formula & symmetry & system & method & mean atomic volume [Å3/atom] & observed \\
\hline
Ga₃InS₄ & P3m1 & uniaxial strain ∥ [1-100]: -1.5% & PBE+D3(BJ) & 22.5 & - \\
PtSn4 & Ccce & +1% biaxial strain in the (001) plane & MACE-MPA-0 (machine-learned potential) & 24.8 & unstrained PtSn4 (Ccce): volume = 23.39 Å³/atom (diffraction) \\
Sn4PtSe10 & P-3m1 & - & r²SCAN+rVV10 & 25.3 & - \\
Al2O3 & P-4m2 & - & SevenNet-l3i5 (machine-learned potential) & 10.4 & Al2O3 (R-3c): volume = 8.47 Å³/atom (diffraction) \\
Ni₄P₂Tb & P4₂/mnm & - & GGA-PBE & 13.0 & - \\
B₄Co₂FeNi & Pm & biaxially strained by +2% in the (010) plane & LDA & 7.6 & - \\
BaGaBO3F2 & P-62c & - & GGA-PBEsol & 12.2 & BaGaBO3F2 (P63/m): volume = 12.54 Å³/atom (diffraction) \\
Ge3SiO8 & Cmmm & +0.5% biaxial strain in the (001) plane & r²SCAN & 9.0 & - \\
rutile HfO₂ & - & - & AM05 & 12.4 & HfO2 (P21/c): volume = 11.53 Å³/atom (diffraction) \\
CdMg₂O₆Zn₃ & Cm & uniaxial strain ∥ [010]: -3% & GGA-PBEsol & 12.4 & - \\
L10 FeNi & P4/mmm & - & vdW-DF-cx & 10.8 & volume = 11.49 Å³/atom (diffraction) \\
Ga2TiO5 & C2/c & - & optB88-vdW & 10.5 & - \\
Hf₄Se₁₀Zr & P-3m1 & biaxially strained by +1.2% in the (0001) plane & PBE+D3(BJ) & 24.7 & - \\
AsGaIn₄Sb₄ & R-3m & at 1 GPa & PET-OMat-S (machine-learned potential) & 26.4 & - \\
AgB₂CoGd & I-4m2 & at 8 GPa & PET-OMat-S (machine-learned potential) & 12.4 & - \\
Cl₃Cs₂I₃Tl₂ & R3m & biaxially strained by -0.5% in the (0001) plane & SevenNet-l3i5 (machine-learned potential) & 43.0 & - \\